Computed values

zinc nitride (space group No. 186)
functional: HSE06
theoretical band gap E$_{g}$: 0.6 eV
observed: Zn3N2 (cubic anti-bixbyite, Ia-3): band gap = 1.2 eV (film, optical transmittance and reflectance)

nickel molybdenum oxide Ni$_{2}$MoO$_{6}$ (space group No. 60)
functional: r2SCAN+U
theoretical band gap E$_{g}$: 0.7 eV